DFT results

We ran r2SCAN meta-GGA on the (100) facet of tetragonal ZrTaC<sub>2</sub> [P4/nmm] (8.0 Å thick film) and found that its density of states within about 0.2 eV of the Fermi level is 0.284 states/eV per atom. We ran HSE06 hybrid DFT on lead at the gallium position in rhombohedral Co<sub>3</sub>GaAl<sub>3</sub> [R-3m] (1 of 4 replaced) (remark: doubtful: it includes the strain energy of another functional's geometry) and found that its substitution energy is 2.05 eV. When the (11-20) facet of hexagonal BaCdOS [P6<sub>3</sub>mc] (8.3 Å thick film) is calculated with HSE06 hybrid DFT, the calculated smallest direct gap is 3.183 eV. When B3AlNAsP2 [Pm] is calculated with r2SCAN meta-GGA, the hole mass (harmonic mean over directions) is 0.323 m_e, the shear modulus (Hill average) is 127.4 GPa, the Young's modulus (Hill average) is 300.4 GPa, the energy of mixing from B3AlNP3 and B3AlNAs3 in the Amm2 structure is 23.30 meV/atom, the Poisson's ratio (Hill average) is 0.179 and the longitudinal speed of sound in a polycrystal is 9.551 km/s. When neutral antisite bismuth on the iodine sublattice in a sheet of Bi<sub>2</sub>O<sub>2</sub>BrI (vs. pure elements, 24 atoms/cell) is calculated with r²SCAN+D4, the formation energy is 3.38 eV. When the (010) facet of orthorhombic Co<sub>2</sub>PtNi<sub>4</sub> [Imm2] (5.2 Å thick film) is calculated with DFT (PBEsol), the density of states within about 0.2 eV of the Fermi level is 1.416 states/eV per atom, the spin polarisation near the Fermi level is -71.32 % and the largest spin moment on one atom is 1.944 μB. We ran r2SCAN meta-GGA on gallium at the indium position in A15 Nb<sub>3</sub>In (1 of 8 replaced) and found that its substitution energy is -0.73 eV. When Co2Pt3Ni [P4/mmm] is calculated with DFT-LDA, the density of states within about 0.4 eV of the Fermi level is 1.300 states/eV per atom, the spin polarisation near the Fermi level is -35.43 % and the largest spin moment on one atom is 1.773 μB. When the (100) surface of CsGaH4 [Pnma] (14.8 Å film) is calculated with DFT (PBEsol), the ionization potential is 5.98 eV. When SrSeO3 [Pnma] is calculated with MACE-MPA-0+D3(BJ) (machine-learned potential), the volume is 15.6 Å³ per atom. Measurements on SrSeO3 (P21/m) find a volume of 15.29 Å³/atom (295 K, diffraction). We ran M05-2X on a neutral V-on-La antisite in La2ZnVO6 [R-3] (30-atom cell) (remark: doubtful) and found that its calculated widest gap near the Fermi level is 7.051 eV and its calculated gap between filled and empty levels is 7.051 eV. We ran r2SCAN meta-GGA on the (101) surface of rutile VO2 [P42/mnm] (11.9 Å film) and found that its surface energy is 0.96 J/m². We ran HSE06 hybrid DFT on the (11-20) facet of hexagonal LaAuGe [P-6m2] (6.6 Å thick film) and found that its calculated band gap is 0.00 eV. When the (11-20) surface of BaMgBiH [P3m1] (4.8 Å film) is calculated with DFT (PBEsol), the surface energy is 0.66 J/m². When tetragonal CaSiN<sub>2</sub> (calcium silicon nitride) [I-42d] is calculated with r²SCAN+D3(BJ)-ATM, the volume is 11.9 Å³ per atom. Measurements on CaSiN2 (Pbca) find a volume of 12.11 Å³/atom (150 K, diffraction). We ran rMS-RPBEl on the (010) facet of orthorhombic MnIr<sub>5</sub> [Cmmm] (22.7 Å thick film) and found that its work function is 5.23 eV. We ran SG4 on orthorhombic La<sub>2</sub>Au [Pnma] and found that its density of states within about 0.4 eV of the Fermi level is 1.036 states/eV per atom. We ran r²SCAN+D3(BJ)+SOC on tetragonal La<sub>2</sub>Ir<sub>3</sub>PtSn<sub>4</sub> [P-4m2] and found that its density of states within about 0.4 eV of the Fermi level is 0.610 states/eV per atom. We ran vdW-DF on orthorhombic Nb<sub>3</sub>GeC [Cmcm] (remark: doubtful: it includes the strain energy of another functional's geometry) and found that its formation energy is -0.51 eV per atom. We ran DFT (PBEsol) on Sc2SbBi [Pbcm] and found that its density of states within about 0.4 eV of the Fermi level is 0.296 states/eV per atom, its shear modulus (Hill average) is 37.76 GPa, its Young's modulus (Hill average) is 95.51 GPa, its Poisson's ratio (Hill average) is 0.265, its longitudinal speed of sound in a polycrystal is 4.180 km/s and its transverse speed of sound in a polycrystal is 2.364 km/s. We ran r2SCAN meta-GGA on fluorine at the oxygen position in trigonal CdGeTeO<sub>6</sub> [P312] (1 of 18 replaced) and found that its substitution energy is 0.20 eV. We ran DFT (PBEsol) on a neutral Ti vacancy in ZrTiGe2Te2 [P4mm] (24-atom cell) and found that its calculated gap between filled and empty levels is 0.000 eV. We ran SevenNet-l3i5 (machine-learned potential) on monoclinic Pt<sub>2</sub>Ni<sub>5</sub> [C2/m] and found that its volume is 12.3 Å³ per atom. We ran DFT (PBEsol) on the (100) facet of tetragonal PtNi<sub>3</sub>Al<sub>4</sub> [I4/mmm] (8.2 Å thick film) and found that its calculated band gap is 0.00 eV. We ran TASK on HNiOCl [R3m] and found that its largest spin moment on one atom is 1.645 μB. We ran HSE06 hybrid DFT on the (10-10) facet of hexagonal Mg<sub>2</sub>FeGa<sub>3</sub> [P6<sub>3</sub>/mmc] (13.5 Å thick film) and found that its density of states within about 0.2 eV of the Fermi level is 0.207 states/eV per atom and its largest spin moment on one atom is 2.873 μB. We ran DFT (PBEsol) on a (100)-oriented slab of NbPt (film thickness ~9 Å) and found that its lattice constant a is 2.774 Å, its lattice constant b is 4.995 Å, its mean distance to the nearest neighbour is 2.718 Å and its height between the outermost atoms is 6.935 Å. We ran DFT (PBEsol) on the (010) facet of monoclinic InGaBP<sub>3</sub> [Cm] (5.5 Å thick film) and found that its surface energy is 0.84 J/m². We ran HSE06 hybrid DFT on orthorhombic Mg<sub>3</sub>Pd<sub>5</sub>AuZn<sub>3</sub> [Imm2] and found that its volume is 15.2 Å³ per atom. When cubic Ti<sub>3</sub>AuH<sub>3</sub> [Pm-3n] is calculated with SG4, the density of states within about 0.4 eV of the Fermi level is 0.545 states/eV per atom. When rhombohedral MgY<sub>2</sub>CoO<sub>6</sub> [R-3] is calculated with SevenNet-0 (machine-learned potential), the elastic constant C11 is 196.4 GPa, the elastic constant C12 is 114.5 GPa, the elastic constant C13 is 49.89 GPa, the elastic constant C33 is 155.8 GPa and the elastic constant C44 is 7.14 GPa. When the (100) facet of tetragonal Ti<sub>2</sub>Nb<sub>5</sub>Mo [I4/mmm] (6.8 Å thick film) is calculated with r²SCAN+D3(BJ)-ATM, the surface energy is 2.41 J/m².